GaN, two-dimensional crystal / hybrid DFT (HSE06) / calculated smallest direct gap 3.702 eV
gamma-Co<sub>2</sub>SiO<sub>4</sub>, +1% strain applied along the [001] axis / rigid-ion Morse (force field) / energy relative to the unstrained cell 0.587 meV/atom / uniaxial stress, positive in tension 1.919 GPa
Ti<sub>3</sub>WSi<sub>4</sub> (space group Pm) / PET-OMAD-S (machine-learned potential) / shear modulus (Hill average) 102.9 GPa / Young's modulus (Hill average) 255.6 GPa / Poisson's ratio (Hill average) 0.242 / longitudinal speed of sound in a polycrystal 6.865 km/s / transverse speed of sound in a polycrystal 4.007 km/s / elastic Debye temperature 545.9 K
CsRbSn2Br6 (space group P4/mmm), +2% biaxial strain in the (100) plane / DFT (PBEsol) / calculated smallest direct gap 0.528 eV
Cu<sub>2</sub>CdZrSe<sub>4</sub> (space group I-42m) / LAK / calculated smallest direct gap 1.198 eV
IrMn (space group C2/m), -0.75% biaxial strain in the (001) plane / DFT (PBEsol) / net magnetic moment 0.00 μB per atom
MgCd<sub>2</sub>ZnO<sub>4</sub> (space group P3m1) / PBE0@PBE / calculated smallest direct gap 2.142 eV
CGeSi<sub>14</sub> (space group P-42m) / GFN1-xTB (tight binding) (remark: without LO-TO splitting) / highest zone-center phonon frequency 485 cm⁻¹
TlNb4O5F (space group P4/mmm) / DFT (LDA) / density of states within about 0.4 eV of the Fermi level 0.249 states/eV per atom
Ga<sub>4</sub>NP<sub>3</sub> (space group P-4m2) / DFT (PBE) / lowest optical phonon at the zone centre (negative if imaginary) 83.72 cm⁻¹
SrHfO<sub>3</sub> (space group R3m) / SCAN / volume 13.9 Å³ per atom
K<sub>3</sub>PCl<sub>6</sub> (space group Fm-3m) / DFT (r2SCAN) / density 2.003 g/cm³ / mean distance to the nearest neighbour 2.726 Å / lattice constant a 10.62 Å / mean distance from the P site to its 6 nearest neighbours 2.405 Å
PbSi<sub>7</sub>C<sub>4</sub>Ge<sub>4</sub> (space group P3m1), 2.5 GPa / LAK / density of states within about 0.4 eV of the Fermi level 0.230 states/eV per atom
WTiO4 (space group Cmmm), +2.25% shear strain between [100] and [010] / PBE+U / density of states within about 0.2 eV of the Fermi level 0.653 states/eV per atom / energy relative to the unstrained cell 0.798 meV/atom / shear stress 1.013 GPa
CsKF<sub>2</sub> (space group P4/mmm), in the unit cell of CsRbF<sub>2</sub> / PET-MAD-S 1.6 (machine-learned potential) (remark: without LO-TO splitting) / highest zone-center phonon frequency 193 cm⁻¹
Zr<sub>2</sub>TiSnS<sub>8</sub> (space group C2/c) / r²SCAN+rVV10 (remark: doubtful: it includes the strain energy of another functional's geometry) / energy relative to the C2/m order with 67% unlike pairs -3.274 meV/atom
Ta<sub>3</sub>VO<sub>10</sub> (space group Amm2), +0.8% (001) biaxial strain / PET-OMAD-S (machine-learned potential) / volume 16.5 Å³ per atom
ZnLa<sub>2</sub>TiO<sub>6</sub> (space group R-3) / DFT (PBEsol) / volume 12.1 Å³ per atom [observed: ZnLa2TiO6 (P21/c): volume 12.33 Å³/atom (diffraction)]
RuIrO<sub>4</sub> (space group P-42<sub>1</sub>m), +1.5% (110) biaxial strain / r²SCAN+rVV10 / calculated band gap 0.00 eV
TiVO<sub>4</sub> (space group P-42<sub>1</sub>m), +1.5% (001) biaxial strain / DFT (PBEsol) / density of states within about 0.4 eV of the Fermi level 0.399 states/eV per atom / spin polarisation near the Fermi level 79.45 % / largest spin moment on one atom 0.917 μB / energy relative to the unstrained cell 5.029 meV/atom / mean in-plane stress, positive in tension 5.613 GPa
Ru<sub>2</sub>IrCuAl<sub>4</sub> (space group Pmmm), +1.5% (100) biaxial strain / DFT (PBE) / density of states within about 0.2 eV of the Fermi level 0.279 states/eV per atom / energy relative to the unstrained cell 5.528 meV/atom / mean in-plane stress, positive in tension 4.637 GPa
fcc Ti / EAM (force field) / bulk modulus 98 GPa [observed: Ti (P63/mmc): bulk modulus 105 GPa (polycrystal, 298 K)]
Cu<sub>2</sub>InScO<sub>4</sub> (space group P2/m) / DFT (PBEsol) / shear modulus (Hill average) 38.80 GPa / Young's modulus (Hill average) 106.5 GPa
CrWN<sub>2</sub> (space group P-3m1) / DFT (PBEsol) (remark: doubtful) / volume 9.0 Å³ per atom